Zr3Sc2N4 (space group P-3m1, No. 164) by r2SCAN → mean atomic volume 13 Å³ per atom
TiO (space group P-6m2, No. 187) by r²SCAN+U → mean atomic volume 10 Å³ per atom [measured: TiO (Fm-3m): volume 9.89 Å³/atom (diffraction)]
Y3CO (space group C2, No. 5) by r2SCAN → mean atomic volume 19 Å³ per atom
SnPrKTe3 (space group P3m1, No. 156) by r²SCAN+rVV10 → mean atomic volume 36 Å³ per atom
As2S3 (space group P2_1, No. 4) by r²SCAN+rVV10 → mean atomic volume 25 Å³ per atom [measured: As2S3 (P21/c): volume 23.38 Å³/atom (diffraction)]
Zr3MgY2Li2N7 (space group R3m, No. 160) by r2SCAN → mean atomic volume 12 Å³ per atom
TaTiCaNaO6 (space group P-1, No. 2) by r2SCAN → mean atomic volume 11 Å³ per atom
Ca3P2F4 (space group C222_1, No. 20) by r2SCAN → mean atomic volume 17 Å³ per atom
Si5Se6S4 (space group I-4) by r2SCAN → mean atomic volume 36 Å³ per atom
ZnGe5P2 (space group P-4m2) by r2SCAN → mean atomic volume 21 Å³ per atom
SnCu2Mg (space group Fm-3m, No. 225) by r2SCAN → mean atomic volume 16 Å³ per atom
Al2SiSe (space group I-42d, No. 122) by r²SCAN+rVV10 → mean atomic volume 23 Å³ per atom